First-principles data

[DFT (PBE)] NaUN2 in I41/amd, No. 141: volume = 14.6 Å³ per atom
[HSE06 hybrid DFT] RbZn2(BO3)Br2 in R32, No. 155: calculated least direct gap = 5.32 eV, density = 3.36 g/cm³, energy above competing phases = -24 meV/atom; vs measured: optical gap = 5.79 eV (UV absorption edge)
[r2SCAN+U] nickel metavanadate in C2/c, No. 15 (remark: the magnetic order is undecided): magnetic moment = 0.22 μB per atom
[DFT (PBE)] ErMg3 in Fm-3m, No. 225: bulk modulus = 41 GPa